Q: What does PBEsol give for orthorhombic PtSi (Pnma)?
A: The volume is 14.9 Å³ per atom.
As measured, PtSi (Pnma) has a volume of 14.95 Å³/atom (diffraction).

Q: What does PBEsol give for LaPbP (P-6m2)?
A: The volume is 26.6 Å³ per atom.

Q: What does PBEsol give for SSnO4 (Cmmm)?
A: The volume is 11.2 Å³ per atom.
In the lab, SSnO4 (Pnma) shows a volume of 13.87 Å³/atom (diffraction).

Task: estimate the rSCAN result for TaNbO5 (Cmcm) (at a pressure of 4 GPa).
Answer: volume 18.0 Å³ per atom

Task: estimate the PBE result for MgMn5S3Se3 (P3m1).
Answer: volume 24.3 Å³ per atom

Task: estimate the SevenNet-0+D3(BJ) (machine-learned potential) result for BaSbCl (Cc) (+1% axial strain in the [010] direction) (remark: doubtful: it relaxed to a cell whose proportions differ from the given one's by over 8%).
Answer: volume 36.9 Å³ per atom

Q: What does PET-MAD-S 1.6 (machine-learned potential) give for Zr4Ge3Sn (P3m1)?
A: The volume is 22.2 Å³ per atom.

Q: What does PBEsol give for La2BiAlO6 (P4/mmm)?
A: The volume is 13.9 Å³ per atom.